Calculated properties

Compound, Space group, System, Functional, Remark, Result, observed
"GaP grown cation layer first on Si7Ge strained by +1%, with Ga–Si pairs incorporated", -, -, our DFT code (r2SCAN), positive if it keeps its carrier in the second material, VBM offset 1.24 eV; conduction band edge discontinuity at the interface -0.153 eV, -
"SnSe, doped with 10^18.41 cm⁻³ Na, grown at 300 °C with anion share 1", -, -, VASP (PBEsol with hybrid band edges), "in holes, at the solubility limit", common logarithm of the doping limit per cubic centimetre 19.42, -
monoclinic WNb4Te2S2, C2/m, -, r2SCAN+rVV10, -, net magnetization 0.00 μB per atom, -
ScNbN2, P63/mmc, (10-13) surface, DFT-PBE, -, surface formation energy 2.47 J/m², -
silicon grown at 1200 °C with gallium and tin doping concentrations of 10^20.16 and 10^20.1 cm⁻³, -, -, "HSE (25% exact exchange in Si, 33% in Ge) defect energies in mass action", -, common logarithm of the number of holes per cubic centimeter 20.16; supersaturation expressed as a chemical potential difference 0.0582 eV, -
AlYO3 perovskite, -, -, DFT (LDA), -, mean atomic volume 9.8 Å³/atom, AlYO3 (P63/mmc): volume 12.34 Å³/atom (diffraction)
"SnSe, doped with 10^19.68 cm⁻³ Tl, grown at 600 °C with anion share 1", -, -, VASP (PBEsol), -, common logarithm of the number of holes per cubic centimeter 20.34; acceptor ionisation energy 0.00121 eV; log10 of the compensating charge concentration in cm⁻³ 14.75; supersaturation expressed as a chemical potential difference -0.513 eV, -
tetragonal ordered USb1.5As0.5, P-4m2, -, DFT-r2SCAN, -, calculated density 9.57 g cm⁻³; decomposition energy (negative if stable) 103 meV/atom; E_coh 4.15 eV per atom; density of states at the Fermi level 0.53 per eV per atom, -
"Si with 10% Ge, doped with 10^19.55 cm⁻³ B, grown at 900 °C", -, -, VASP (PBEsol with hybrid band edges), "in holes, at the solubility limit", common logarithm of the doping limit per cubic centimetre 19.35, -
Ge center in Al24Ga24N48, -, -, HSE (32% exact exchange), -, ΔE vs. unstrained binaries 11 meV per cation, -
trigonal GaNi2Sb2, P-3m1, -, DFT-r2SCAN, -, net magnetization 0.00 μB per atom, -
4H-SiC with aluminum doping of 10^18.6 cm⁻³ for a growth temperature of 1600 °C and an anion share of 1, -, -, HSE06 defect energies in mass action, -, common logarithm of the number of holes per cubic centimeter 17.49; log10 of the compensating charge concentration in cm⁻³ 13.32; supersaturation expressed as a chemical potential difference -0.610 eV, -
AgHg, Pmma, (011) surface, DFT-r2SCAN, -, surface formation energy 0.50 J/m², -
"4H-SiC crystal grown in hydrogen (10^−1 bar, 1500 °C, anion share 0.6) with Al incorporated at 10^18.3 cm⁻³", -, -, our DFT code (r2SCAN), "hydrogen from H2 or its compound with the anion, whichever gives it the lower chemical potential; an upper limit", log10 of the compensating charge concentration in cm⁻³ 12, -
monoclinic AlKGe2O6, C2/c, -, "a learned potential, which relaxed it where DFT didn't", -, average atomic volume at the MLIP-relaxed geometry 11.61 Å³/atom; MLFF formation energy at the MLFF-optimized geometry -2.390 eV per atom; ΔE_hull from MLFF-only structural relaxation 48 meV/atom, -
tetragonal Ni4Mo, I4/m, -, DFT-r2SCAN, -, enthalpy of formation -0.04 eV per atom, -
"layer of Al2In2AsSb3 on −2.5%-strained Ga3InSb4, starting with the cation plane", -, -, DFT-PBEsol, -, absolute value of the barrier strain 2.66 %, -
Ag(100)|NiO|NiO|MgO at +0.7% strain, -, -, VASP (PBE+U), -, φ 2.94 eV; E_ord 48.2 meV; work of separation W_sep 0.469 J/m², -
monoclinic AlMg2LiSe4, Pc, -, DFT-r2SCAN, -, net magnetization 0.00 μB per atom, -
Pd(100) homoepitaxy under −2% strain at 368 K and a deposition rate of 0.001 ML/s, -, -, PBE barriers and bonds in kinetic Monte Carlo, -, log10(island count per cm2) 12.13; uncovered fraction of the seed surface after depositing 1 ML 12.7 %, -
LiInGeO4, P4122, -, r2SCAN+rVV10, -, DOS effective mass of electrons mde 0.33 mₑ; lightest principal electron mass 0.33 mₑ; electron effective mass in the heaviest direction 0.34 mₑ; energy separation to the next conduction band at the CBM 1.78 eV; DOS effective mass md* for holes 9.25 mₑ; minimum eigenvalue of the hole effective-mass tensor 3.21 mₑ, -
cubic SnGd3C, Pm-3m, -, DFT-r2SCAN, -, mean atomic volume 24.2 Å³/atom, -
LaBiGeO6, P312, -, r2SCAN+rVV10, -, net magnetization 0.00 μB per atom, -
Hf8Cu16Si16H, Pmm2, no spin, DFT-r2SCAN, -, enthalpy of formation -0.35 eV per atom, -